Computed values

r²SCAN+U predicts that AsGe2MgNi9O16 (space group R-3m) (remark: the magnetic order is undecided) has a net magnetic moment of 0.20 μB per atom.

HSE gives Ni2InO4 (nickel indium oxide) (space group R-3m) a calculated band gap of 0.00 eV.

at 0 K, r²SCAN gives LaN11Si6Y2 (space group P4bm) a largest clamped Pockels coefficient r of 2.03 pm/V, a largest clamped n³r of 22.4 pm/V and a clamped n³r over the permittivity along the field in the best direction of 2.05 pm/V.

r²SCAN gives ordered In0.25Ga0.75N (space group P63mc) (temperature: 300) a lattice thermal conductivity along c at 300 K by the Boltzmann equation in r2SCAN of 88.00 W/(m K). As measured, In0.25Ga0.75N (alloy, P63mc) has a thermal conductivity of 2.8 W/(m K) (film, 608 nm, 295 K, time-domain thermoreflectance).

HSE predicts that NiInCr4S8 (space group F-43m) has a calculated least direct gap of 1.54 eV and a calculated band gap with spin-orbit coupling of 1.53 eV.

HSE predicts that CN4Si2 (space group Aea2) has a calculated band gap of 5.77 eV.

r²SCAN gives AsCoO4 (space group Cmmm) a volume of 8.9 Å³ per atom.

r²SCAN+U predicts that GeMnO6Sn (space group P42nm) has a bulk modulus of 231 GPa.

AMSET without the carriers' screening of phonons (r²SCAN's bands fitted to HSE06's, with spin-orbit coupling) predicts that CdAlBiTe (cadmium aluminum bismuth telluride) (space group R3m) (temperature: 600, bands: hse06, carriers: holes, doping: 19) has a Seebeck coefficient with 10¹⁹ holes per cm³ at 600 K by AMSET of 183 μV/K, a peak power factor with holes at 600 K by AMSET of 11.8 μW/(cm K²), a peak power factor with holes at 600 K by AMSET along the best axis of 14.5 μW/(cm K²), a ratio of the best axis's peak power factor with holes at 600 K by AMSET to the worst axis's at that doping of 2.3 and a peak figure of merit with holes at 600 K for an assumed lattice of 0.40.

r²SCAN+rVV10 gives MgSb2Se2S2 (space group P63mc) a shear modulus of 23 GPa and a Young's modulus of 58 GPa.

r²SCAN+D4 gives ThZrTe6 (thorium zirconium telluride) (space group Pm) a volume of 33.4 Å³ per atom.

Boltzmann equation in PET-MAD, on a structure that the potential relaxed and DFT didn't gives rhombohedral LaAlO3 (space group R-3c) (temperature: 300) a share of the lattice thermal conductivity that is tunnelling between modes at 300 K by the Boltzmann equation in a learned potential of 7.00 %, a share of the heat-carrying phonons' scattering that is by four-phonon collisions at 300 K by the Boltzmann equation in a learned potential of 7.0 %, a free path beyond which half of the heat is carried at 300 K by the Boltzmann equation in a learned potential of 5.4 nm, a lattice thermal conductivity along a at 300 K by the Boltzmann equation in a learned potential of 11.65 W/(m K), a lattice thermal conductivity along b at 300 K by the Boltzmann equation in a learned potential of 11.65 W/(m K) and a lattice thermal conductivity along c at 300 K by the Boltzmann equation in a learned potential of 13.12 W/(m K). In the lab, LaAlO3 (R-3c) shows a thermal conductivity of 0.32 W/(cm K) (single crystal, substrate at superconducting YBCO bolometer operating temperature).

r²SCAN gives ordered Hf0.5Ti0.5O2 (space group I41/a) a static dielectric constant of 28.1. In the lab, Hf0.5Ti0.5O2 (alloy, Pbcn) shows a static permittivity of 33 (293 K, dielectric measurement at 1 kHz).

r²SCAN+U predicts that monoclinic ferric phosphate has a largest atomic moment of 3.90 μB, a magnetisation of 0.00 T and a lead of parallel spins over the best other order of -29 meV per magnetic atom. When FePO4 (Pnma) is measured, the ordered moment is 4.15 μB (for Fe, at 2 K, by neutron diffraction, on a powder).

HSE predicts that O6SZn7 (space group R3) (temperature: 300) has a lattice thermal conductivity along c at 300 K by the Boltzmann equation in HSE06 of 22.30 W/(m K).

r²SCAN gives the (20-21) GeNTi2 surface (space group P63/mmc) a surface energy of 1.63 J/m².

DD-RSH-CAM predicts that B2BeS4 (space group I-4) has a calculated band gap of 3.66 eV.

r²SCAN+rVV10 predicts that Br2NiPtS2 (space group P-3m1) has a density of 6.30 g/cm³, an energy above competing phases of 7 meV/atom and a cohesive energy of 3.92 eV/atom.

r²SCAN+rVV10 gives the (211) facet of CdIn2SnP4 (cadmium indium tin phosphide) (space group I-4) a surface energy of 0.87 J/m².

the bands' velocities (r²SCAN, with PBEsol's spin-orbit correction) gives Hf2ZrO (space group Cc) a plasma energy in r2SCAN, with any correction for spin-orbit coupling of 2.03 eV.

r²SCAN+rVV10 gives RaHfTe3 (radium hafnium telluride) (space group Pnma) (temperature: 300) a lattice thermal conductivity along c at 300 K by the Boltzmann equation in r2SCAN of 0.92 W/(m K).

r²SCAN predicts that NaCl-type thorium mononitride (wavelength: 633, thickness: 10) has a contrast of the reflectance between polarisations at 633 nm of 0 points.

r²SCAN predicts that KNaPtTe (space group Pmmn) has a bulk modulus of 26 GPa.

r²SCAN+rVV10 predicts that the (001) facet of ScCuAu intermetallic (space group Cmcm) has a work function of 4.20 eV.